Calculations on hcp Zn (P63/mmc) (+0.75% biaxial strain in the (11-20) plane) with SevenNet-l3i5 (machine-learned potential) yield an energy relative to the unstrained structure of 0.418 meV per atom and a mean in-plane stress σ_∥ (positive = tensile) of 0.577 GPa.
Calculations on AlCdInO4 (R3m, no. 160) (in the InAlZnO4 lattice) with PBEsol yield a CBM effective mass of 0.26 mₑ.
Calculations on zincblende GeSi ((110) plane strained biaxially by +1.6%) with PBE (remark: without LO-TO splitting) yield a top zone-centre optical mode of 392 1/cm. In experiments on Si0.5Ge0.5 (diamond-type random alloy, Fd-3m), the highest zone-centre phonon is 490 cm⁻¹ (film, 300 K, Raman scattering).
Calculations on AlCuTi2 (P4/mmm, no. 123) with EAM (force field) yield a bulk elastic modulus of 87 GPa.
Calculations on tin dioxide (Pbca, no. 61) with PET-OMAD-S+D3(BJ) (machine-learned potential) yield a volume per atom of 12.6 Å³ per atom. In the lab, SnO2 (P42/mnm) shows a volume of 11.92 Å³/atom (diffraction).
Calculations on MgZn2-type Ru2Sc with PBE (remark: doubtful: it includes the strain energy of another functional's geometry) yield a ΔE_f of -0.37 eV atom⁻¹.
With r2SCAN, we obtain for IMoPZr (Pmm2, no. 25) a DOS near E_F (about ±0.2 eV) of 0.484 states/eV per atom and an average Fermi velocity of 3.241 10⁵ m/s.
With PBEsol, we obtain for MgO2Zn (Pmn2_1, no. 31) a volume per atom of 11.9 Å³ per atom.